[r2SCAN+D3(BJ)] Ta3B4 (Immm), indium atom occupying a tantalum lattice site (7-fold site), 16.7% In: DOS near E_F (about ±0.4 eV) = 0.213 states/eV per atom
[DFT (PBEsol)] Sc5Co4Sn (P4/mmm), (110) surface plane, 4.3 Å film: DOS near E_F (about ±0.2 eV) = 1.027 states/eV per atom, spin polarization near E_F = -15.58 %
[r2SCAN+SOC] Ta3W2Mo3 (Immm), (010) surface plane, 6.7 Å film: DOS near E_F (about ±0.2 eV) = 0.842 states/eV per atom
[r2SCAN meta-GGA] ordered In0.5Al0.25Ga0.25Ag3 (I4/mmm): DOS near E_F (about ±0.4 eV) = 0.290 states/eV per atom, enthalpy of mixing ΔH_mix from the P4/mmm end members InAg6Al and InAg6Ga = 0.798 meV per atom
[r2SCAN+D3(BJ)] In5AlP2As4 (P3m1), carbon atom occupying a phosphorus lattice site (next to 3 Al and 1 In), 1 in 8: substitution energy E_sub = 3.59 eV
[r2SCAN+SOC] Ba3In2Ge4 (C2/m): theoretical bandgap energy = 0.00 eV
[MS2] MgSnN2 (Pna21), (100) surface plane, 14.8 Å film: theoretical bandgap energy = 0.44 eV [experiment: bulk MgSnN2 (alloy, Fm-3m): band gap = 2.3 eV]
[r2SCAN meta-GGA] LaScB2O6 (R-3), hafnium atom occupying a scandium lattice site, 1 in 4: total magnetization of the cell = 1 Bohr magnetons, largest local magnetic moment (spin contribution) = 0.112 Bohr magnetons